rVV10 predicts that trigonal GeSb4Te7 has a cell parameter a of 4.378 angstrom, a length of lattice vector c of 23.94 angstrom, a mass per unit volume of 6.071 g/cm^3, an average nearest-neighbor distance of 3.073 angstrom, a minimum first-shell coordination distance d_min of Sb of 3.057 angstrom and a longest center-to-vertex distance in the Sb coordination polyhedron of 3.248 angstrom. When it is measured, a = 4.21, c = 23.65 Å (hexagonal) and the density is 6.503 g/cm³ (trigonal, calculated from lattice parameters).
GGA-PBE gives Nb2WCN2 (P3m1) (+0.8% uniaxial strain parallel to [0001]) a D(E) averaged from about 0.2 eV below to about 0.2 eV above EF of 0.175 states/eV per atom, an elastic strain energy of 1.437 meV per atom and a longitudinal stress in uniaxial tension (+) or compression (−) of 5.686 GPa.
HSE06@PBE gives villiaumite (NaF) (biaxially strained by +2% in the (001) plane, cell otherwise fixed) a theoretical Eg of 8.49 eV. Experimentally, unstrained NaF (NaCl structure, Fm-3m) has a band gap of 11.6 eV.
DFT-LDA predicts that AlN (P-6m2) has a bulk modulus of 112 GPa. In experiments on AlN (hexagonal, P63mc), the bulk modulus is 207.9 GPa.
PET-OMAD-S (machine-learned potential) predicts that AgSb2 (P21/c) has a volume of 28.6 A^3/atom.
GGA-PBE predicts that InAgO (Cmme) has an E_form of -0.32 eV per atom.
PET-OMAD-S (machine-learned potential) predicts that In3GaP4 (Pmmm) has a volume of 20.0 A^3/atom.
rev-vdW-DF2 gives 4H-SnS2 a theoretical Eg of 1.00 eV. In the lab, SnS2 (P63mc) shows a band gap of 2.22 eV (4-layer polytype, optical absorption).
r²SCAN+D4 predicts that In3Ga5Se6S2 (P3m1) has a reciprocal of the direction-averaged inverse hole effective mass of 0.352 m_e.
GGA-PBE predicts that SnSi6C7 (R3m) (+3% uniaxial strain parallel to [11-20]) has a length of lattice vector c of 54.47 angstrom, a mass per unit volume of 3.824 g/cm^3, an average nearest-neighbor distance of 1.908 angstrom, a minimum first-shell coordination distance d_min of C of 1.852 angstrom, a longest center-to-vertex distance in the C coordination polyhedron of 2.067 angstrom and an average Poisson strain of -0.463 %.
r²SCAN+D4 gives an atomically thin sheet of GaS (biaxial strain ε∥ = +1.2%) an IP of 6.35 eV.
GGA-PBE predicts that TiNb (R-3m) (pressurized to 5 GPa) has a cell parameter a of 2.913 angstrom, a length of lattice vector c of 14.19 angstrom, a mass per unit volume of 6.727 g/cm^3, an average nearest-neighbor distance of 2.902 angstrom, a minimum first-shell coordination distance d_min of Ti of 2.902 angstrom and a longest center-to-vertex distance in the Ti coordination polyhedron of 2.913 angstrom.
PET-OMAD-S (machine-learned potential) predicts that an atomically thin sheet of GeBi2Se2Te2 (uniaxial strain of +2% in the sheet plane, transverse to the shortest primitive vector, no Poisson relaxation) has an elastic strain energy of 1.589 meV per atom and a uniaxial stress (tension positive) of 1.162 N/m.
SCAN gives Ag5InSn2 (Pmm2) (pressurized to 2 GPa) a volume of 19.2 A^3/atom.
RPBE predicts that Ge3Si3N8 (P-6) has a theoretical Eg of 3.39 eV.
GGA-PBE predicts that Fe3Cu3Sn2 (P-6m2) has a volume of 14.3 A^3/atom.